Simulation summary

Ba2InO3F (P4/nmm) by r²SCAN -> volume 17.4 Å³/atom
GaO (Imm2), -0.5% uniaxial strain along [010] by PBEsol -> volume 15.3 Å³/atom
trigonal Ta2TiSi2C5 (P3m1) by PET-OMAD-S (machine-learned potential) -> volume 12.3 Å³/atom
InGa2 (I41/amd) by vdW-DF-cx -> volume 21.6 Å³/atom
hexagonal TiNb5 (P-6m2) by PET-OMat-S (machine-learned potential) -> volume 18.4 Å³/atom
trigonal MgHg2Zn3S6 (P3m1), at 2 GPa by r2SCAN+D4 -> volume 21.3 Å³/atom
hexagonal RuSi2Al6 (P-62m) by PBEsol -> volume 15.7 Å³/atom
C11b Cr2Al (I4/mmm), -0.8% biaxial strain in the (110) plane by MS2 -> volume 12.1 Å³/atom
trigonal ZrHfNbN3 (P3m1), -0.75% biaxial strain in the (0001) plane by PET-OMat-S (machine-learned potential) -> volume 11.5 Å³/atom
orthorhombic Nb3B4 (Immm) by LDA -> volume 10.1 Å³/atom [lab value: volume = 10.97 Å³/atom (diffraction)]
monoclinic Ba3MoO6 (C2/m) by HSE06 -> volume 16.7 Å³/atom
hexagonal SrPdAg4 (P-6m2), -2% biaxial strain in the (10-10) plane by r²SCAN -> volume 20.4 Å³/atom
NaRhS2 (R-3m) by r²SCAN -> volume 17.6 Å³/atom
Sc3CuO6 (P-1), +3% biaxial strain in the (010) plane by LDA -> volume 10.8 Å³/atom
trigonal TiNbNi2Zn2 (P-3m1), -2% uniaxial strain along [1-100] by r²SCAN -> volume 13.2 Å³/atom
Cd3HgTe4 (R3m), at 1 GPa by Stillinger-Weber (force field) -> volume 33.2 Å³/atom
Ba3S2Te (P-3m1) by PBEsol -> volume 34.8 Å³/atom
rhombohedral In5Al2P4As3 (R3m) by PET-OMAD-S (machine-learned potential) -> volume 25.0 Å³/atom
rhombohedral Ca2PtB (R3m) by SevenNet-l3i5 (machine-learned potential) -> volume 23.4 Å³/atom
tetragonal AgGa4AlSe8 (P-42m) by HISS+SOC -> volume 24.9 Å³/atom
trigonal RaMgPH (P3m1), -1% biaxial strain in the (0001) plane by HSE06 -> volume 22.3 Å³/atom
hexagonal BaMgOPo (P63mc), +1% biaxial strain in the (0001) plane by r²SCAN -> volume 28.9 Å³/atom
monoclinic La2AgIn3 (Cm) by r2SCAN+SOC -> volume 27.4 Å³/atom
BaRhAg2 (R3m) by LDA -> volume 24.0 Å³/atom